DFT results

strontium trisulfide (SrS3) [Aea2] by r²SCAN => r2SCAN gap without SOC 1.28 eV
HgBeS2 [Pna2_1] by r²SCAN => r2SCAN gap without SOC 1.97 eV
C6H8ClCuN2 [C2/c] by r²SCAN => r2SCAN gap without SOC 1.49 eV
BaMg2CrN4 [Pmn21] by r²SCAN => r2SCAN gap without SOC 1.74 eV
Cs2NbSeBr5 [I4mm] by r²SCAN => r2SCAN gap without SOC 1.47 eV
C12H10Na2O6P2 [C2/c] by r²SCAN => r2SCAN gap without SOC 3.35 eV
Zn2NCl [Pna2_1] by r²SCAN => r2SCAN gap without SOC 2.62 eV; vs experiment: band gap = 3.21 eV
Ba2InAsTe5 [Cmc2_1] by r²SCAN => r2SCAN gap without SOC 1.09 eV
Hg3HfSe2Cl6 [P2_1/c] by r²SCAN => r2SCAN gap without SOC 3.27 eV
barium gallate (BaGa2O4) [P6_3] by r²SCAN => r2SCAN gap without SOC 3.76 eV
SrPbHg2F8 [I-4m2] by r²SCAN => r2SCAN gap without SOC 2.72 eV
RbScSiSe4 [P2_1/m] by r²SCAN => r2SCAN gap without SOC 1.72 eV
C6H9NO6 [Cc] by r²SCAN => r2SCAN gap without SOC 5.35 eV
Zn2(SeO4)(TeO3) [P2_1] by r²SCAN => r2SCAN gap without SOC 4.06 eV
RbKGeSe2S [C2/m] by r²SCAN => r2SCAN gap without SOC 2.13 eV
KLaTe4 [P4/nbm] by r²SCAN => r2SCAN gap without SOC 0.71 eV
C14H4S12 [P-1] by r²SCAN => r2SCAN gap without SOC 1.19 eV
C4H3Cl2NS [P21/c] by r²SCAN => r2SCAN gap without SOC 3.33 eV
C15H18N2O3 [P-1] by r²SCAN => r2SCAN gap without SOC 1.59 eV
MoO3·H2O [P-1] by r²SCAN => r2SCAN gap without SOC 3.51 eV
Sc2GeI2 [R-3m] by r²SCAN => r2SCAN gap without SOC 0.17 eV
pentalithium gallate (Li5GaO4) [Pmmn] by r²SCAN => r2SCAN gap without SOC 4.70 eV
C6H10N8S2 [C2/c] by r²SCAN => r2SCAN gap without SOC 4.05 eV
Ac2TeSe2 [P-3m1] by r²SCAN => r2SCAN gap without SOC 2.32 eV
C18H8F6N2 [P2_1/c] by r²SCAN => r2SCAN gap without SOC 2.40 eV
Tl3Bi2ScS6 [C2/m] by r²SCAN => r2SCAN gap without SOC 1.10 eV
RbAuP [Cmce] by r²SCAN => r2SCAN gap without SOC 0.93 eV
RaTeO3 [P2_1/m] by r²SCAN => r2SCAN gap without SOC 3.31 eV
CaHgSiO4·H2O [Cc] by r²SCAN => r2SCAN gap without SOC 2.69 eV
SrCaSn [Pnma] by r²SCAN => r2SCAN gap without SOC 0.60 eV
CsRbSiSe2S [C2/m] by r²SCAN => r2SCAN gap without SOC 2.93 eV
C16H14N4O4 [P-1] by r²SCAN => r2SCAN gap without SOC 1.36 eV